First-principles data

When CaZr2Ir2 in I4/mmm is calculated with DFT (r2SCAN), the magnetization M is 0.00 μ_B/atom. When Pt9Cu3B5 in P-62m is calculated with DFT (r2SCAN), the magnetization M is 0.00 μ_B/atom. When CuAlGeTe4 in I-4 is calculated with r2SCANh, the magnetization M is 0.00 μ_B/atom. When TmMgGa in P-62m is calculated with r2SCAN+rVV10 (remark: 4f moments left out), the magnetization M is 0.00 μ_B/atom. We ran DFT (r2SCAN) on HoCuAl in P-62m (remark: 4f moments left out) and found that its magnetization M is 0.00 μ_B/atom. Measurements on it find a saturation moment per atom of 2.86 μB (Fe2P type, printed per rare-earth atom). We ran DFT (r2SCAN) on AlI3 in C2/m and found that its magnetization M is 0.00 μ_B/atom. We ran DFT (r2SCAN) on Pd3B in Pnma and found that its magnetization M is 0.00 μ_B/atom. We ran DFT (r2SCAN) on Fe3Rh4Al in P4/mmm and found that its magnetization M is 1.64 μ_B/atom. When PrInO3 in Pnma is calculated with r2SCAN+rVV10 (remark: 4f moments left out), the magnetization M is 0.00 μ_B/atom. When SbSiSe in C2/m is calculated with r2SCAN+rVV10, the magnetization M is 0.00 μ_B/atom. When RbBSe3 in P21/c is calculated with DFT (r2SCAN), the magnetization M is 0.00 μ_B/atom. We ran DFT (r2SCAN) on L10 FePd and found that its magnetization M is 1.75 μ_B/atom. In experiments on FePd (disordered fcc, Fm-3m), the saturation moment per atom is 1.5 μB (298 K, atomically disordered). We ran DFT (r2SCAN) on Sr2CaUO6 in P21/c and found that its magnetization M is 0.00 μ_B/atom. When NiTeO3 in Pnma is calculated with r2SCAN+U+rVV10, the magnetization M is 0.00 μ_B/atom. When pyrite-type PtSb2 in Pa-3 is calculated with r2SCAN+rVV10, the magnetization M is 0.00 μ_B/atom. When 6H-BaFeO3 in P63/mmc is calculated with DFT (r2SCAN), the magnetization M is 0.67 μ_B/atom. In experiments on BaFeO3 (cubic perovskite, Pm-3m), the saturation moment per atom is 0.7 μB (powder, in a saturating field, magnetisation).